Simulation summary

Compound & Symmetry & System & Method & Result & experiment \\
\hline
Y2AuZn2Sn & P3m1 & - & r2SCAN & density 7.84 g cm⁻³; energy above the convex hull of competing phases 25 meV atom⁻¹; atomization energy per atom 3.67 eV atom⁻¹; DOS(EF) 0.40 per eV per atom & - \\
Li3Mn2CAs2 & C2/m & - & r2SCAN & magnetic moment 0.00 Bohr magnetons per atom & - \\
Ni5SnSi3P & Cmc2_1 & - & r2SCAN & density 6.75 g cm⁻³; atomization energy per atom 4.82 eV atom⁻¹; DOS(EF) 0.266 per eV per atom & - \\
Zr2Fe3Ni9P7 & P-6 & - & PBEsol & formation enthalpy -0.83 eV atom⁻¹ & - \\
Th3P4-type Th3As4 & - & gap: HSE06, wavelength: 589, thickness: 500 & r²SCAN with independent particles and HSE06's gap, at long wavelengths & zero-frequency IPA refractive index n(0) 4.35; long-wavelength birefringence in the independent-particle approximation 0.000 & - \\
CuBS2 & I-42d & - & HSE06, of the electrons alone, at long wavelengths & refractive index 2.612; optical anisotropy Δn 0.050 & - \\
Mg2Si & Pnma & - & r2SCAN & atomic volume 19.6 Å3/atom & Mg2Si (Fm-3m): volume = 21.34 Å³/atom (diffraction) \\
Pd3O4 & Pm-3n & - & r2SCAN & density 7.39 g cm⁻³; energy above the convex hull of competing phases 87 meV atom⁻¹; atomization energy per atom 3.83 eV atom⁻¹; DOS(EF) 0.83 per eV per atom & - \\